{"formula": "β-MgMoO4", "case": "Au_{Mo} center (site 1 of 2), 1 in 4", "lab value": "MgMoO4 (C2/m): optical gap = 4.97 eV (the energy at which the edge's Urbach tails converge, from 100 to 500 K, by optical absorption, on a single crystal)", "xc": "GGA-PBEsol", "remark": "doubtful", "theoretical widest gap near the Fermi level [eV]": 1.902}
{"formula": "triclinic CdSnGePAs", "sg": "#1", "xc": "HISS", "density of states within about 0.4 eV of the Fermi level [states/eV per atom]": 0.027}
{"formula": "monoclinic La4Co2Zn2Cd", "sg": "#10", "xc": "r²SCAN", "theoretical band gap [eV]": 0.00}
{"formula": "hexagonal Cu7Zn2", "sg": "#189", "case": "neutral V_{Cu} center (11-fold site), 27-atom cell, Zn-rich", "xc": "r²SCAN", "formation energy [eV]": 0.93}
{"formula": "monoclinic IrRh2Co4", "sg": "#12", "xc": "GGA-PBEsol", "remark": "without LO-TO splitting", "highest zone-center phonon [cm⁻¹]": 258}
{"formula": "orthorhombic Cu2GeSe2Te(100) slab", "sg": "#44", "case": "8.1 Å film", "xc": "r²SCAN", "electron affinity [eV]": 4.96}
{"formula": "HfTi3C2As2", "sg": "P3m1", "case": "(11-20) surface, 8.0 Å film", "xc": "r²SCAN", "surface energy [J/m²]": 2.02}
{"formula": "Sc5BiSb3Te", "sg": "Cmcm", "xc": "GGA-PBEsol", "volume [Å³ per atom]": 24.8}
{"formula": "SrFe2P2", "sg": "I4/mmm", "case": "(101) surface, 7.1 Å film", "xc": "GGA-PBEsol", "surface energy [J/m²]": 1.74}
{"formula": "monoclinic Mg3Hf2TiN6(100) slab", "sg": "#12", "case": "19.8 Å film", "xc": "HSEsol", "theoretical smallest direct gap [eV]": 1.873}
{"formula": "tetragonal VRu2Si", "sg": "#123", "case": "Cr_{V} center, 1 in 8", "xc": "GGA-PBEsol", "remark": "doubtful: two programs disagree under PBEsol", "net spin moment of the cell [μB]": 5.457}
{"formula": "tetragonal CdSn4Se5(100) slab", "sg": "#87", "case": "9.3 Å film", "xc": "r²SCAN", "electron affinity [eV]": 3.64}
{"formula": "orthorhombic Nb2NiSi2", "sg": "#71", "xc": "LDA", "formation energy [eV per atom]": -0.79}
{"formula": "tetragonal BaAl2S4(100) slab", "sg": "#97", "case": "15.3 Å film", "lab value": "bulk BaAl2S4 (cubic, Pa-3): band gap = 4.1 eV", "xc": "PBEsol+D3(BJ)", "theoretical smallest direct gap [eV]": 3.396}
{"formula": "monoclinic NiAg5Cu6Sn4", "sg": "#6", "case": "neutral V_{Ag} center (site 4 of 5), 32-atom cell, from the pure elements", "xc": "r²SCAN", "remark": "doubtful: it includes the strain energy of another functional's geometry", "formation energy [eV]": 0.04}
{"formula": "InGa5TeSe5", "sg": "Cm", "xc": "rVV10", "bulk modulus [GPa]": 29}
{"formula": "Hf4ZrSSe9", "sg": "P3m1", "case": "neutral Zr-on-Hf antisite (site 2 of 4), 45-atom cell, from the pure elements", "xc": "r2SCAN+D3(BJ)", "formation energy [eV]": -0.07}
{"formula": "CaV2O5", "sg": "Pmmn", "xc": "PBEsol+SOC", "remark": "not the ground state", "largest spin moment on one atom [μB]": 0.966, "largest orbital moment on one atom, in size [μB]": 0.018}
{"formula": "tetragonal CdHg4S4Te", "sg": "#119", "xc": "LDA", "theoretical band gap [eV]": 0.00}
{"formula": "orthorhombic LiO(001) slab", "sg": "#62", "case": "12.3 Å film", "lab value": "bulk LiO (P63/mmc): optical gap = 3.0 eV (powder, 295 K, UV/Vis diffuse reflectance)", "xc": "HISS", "theoretical band gap [eV]": 4.77}
{"formula": "orthorhombic MnSbS2Cl(010) slab", "sg": "#62", "case": "5.7 Å film", "xc": "GGA-PBEsol", "remark": "not the ground state", "ionization energy [eV]": 4.56}
{"formula": "In2ZrI6", "sg": "R-3", "case": "sheet, 1 layer", "xc": "HSE", "theoretical band gap [eV]": 2.00}
{"formula": "tetragonal BeCdSe2", "sg": "#115", "case": "neutral F_{i} center, 32-atom cell, from the pure elements", "xc": "r²SCAN", "formation energy [eV]": -2.14}
{"formula": "MgBeSn2As4", "sg": "I-4", "case": "(100) surface, 11.6 Å film", "xc": "HISS", "electron affinity [eV]": 3.66}